Calculated properties

PET-OMat-S (machine-learned potential) run on ordered AlAs0.5Sb0.5 (Cm) finished: formation energy = -0.28 eV/atom
PBE run on ordered Sc0.5In0.5N (P4/mmm) finished: lowest optical phonon at the zone centre (negative if imaginary) = 144.2 cm⁻¹
PBEsol run on YGaN2 (P4/mmm) finished: density = 6.236 g/cm³, mean distance to the nearest neighbour = 2.305 Å, lattice constant a = 3.284 Å, lattice constant c = 4.609 Å, mean distance from the Ga site to its 6 nearest neighbours = 2.316 Å
PET-OMat-S (machine-learned potential) run on Au3Zn (Pm-3m) finished: shear modulus (Hill average) = 17.16 GPa, Young's modulus (Hill average) = 49.24 GPa, elastic constant C11 = 137.1 GPa, elastic constant C12 = 119.7 GPa, elastic constant C44 = 26.90 GPa, Poisson's ratio (Hill average) = 0.435
optB86b-vdW run on MoReS2Se2 (P-6m2) finished: formation energy = -0.57 eV/atom
MEAM (force field) run on Fe3Co4 (R-3m), uniaxial strain ε = +2.4% along [11-20] finished: volume = 11.5 Å³/atom
PBEsol run on lonsdaleite Si, uniaxial strain ε = +1% along [1-100] finished: volume = 20.2 Å³/atom; vs observed: unstrained Si (Fd-3m): volume = 20.02 Å³/atom (298 K, diffraction)
LDA run on TiNbGa2 (Pmmm), -0.75% equibiaxial strain in (001) (remark: without LO-TO splitting) finished: highest zone-center phonon frequency = 278 cm-1
HSE06@PBE run on CsO (Immm), +1% uniaxial strain along [001] finished: calculated band gap = 3.40 eV
LDA run on D022 NbAl3 finished: lowest optical phonon at the zone centre (negative if imaginary) = 174.4 cm⁻¹
PBEsol run on TiOTe (P3m1) finished: calculated band gap = 0.00 eV
HSE06@PBE run on GaBNP (R3m) finished: calculated band gap = 1.66 eV
GLLB-SC run on In2GeSiO7 (Cm), uniaxial strain ε = -3% along [100] finished: mean electron effective mass = 0.36 m_e
PBE run on Dy4Ni3Bi8 (P-4m2) finished: lattice constant a = 4.530 Å, lattice constant c = 18.77 Å
optB86b-vdW run on CdSnS2 (P4mm) (remark: doubtful) finished: density of states within about 0.2 eV of the Fermi level = 0.133 states/eV per atom
rigid-ion Morse (force field) run on Ba3SnTi2O9 (P4/mmm), uniaxial strain ε = -1.6% along [001] finished: volume = 13.2 Å³/atom
PBEsol run on ordered Cs0.5Rb0.5CaCl3 (P4/mmm) finished: calculated band gap = 5.14 eV
PBE run on ordered Mg0.25Zn0.75O (Amm2), uniaxial strain ε = -1% along [010] finished: volume = 12.8 Å³/atom
PBEsol run on Ti2PtZn (P4/mmm) finished: density of states within about 0.2 eV of the Fermi level = 0.976 states/eV per atom, mean Fermi velocity = 2.944 10⁵ m/s
PBE0@PBE run on Ca4CBr4 (I4/mmm) finished: calculated smallest direct gap = 1.669 eV
AM05+SOC run on TiW (Cmmm) finished: calculated band gap = 0.00 eV
PBE run on NaW2O6 (Fm-3m) (remark: doubtful: it includes the strain energy of another functional's geometry) finished: formation energy = -2.25 eV/atom
AM05 run on Mo3CrN4 (C2/m), +1.5% uniaxial strain along [0001] finished: calculated band gap = 0.00 eV
LDA run on alpha-MgSO4, uniaxial strain ε = -2.25% along [010] finished: hole mass (harmonic mean over directions) = 1.914 m_e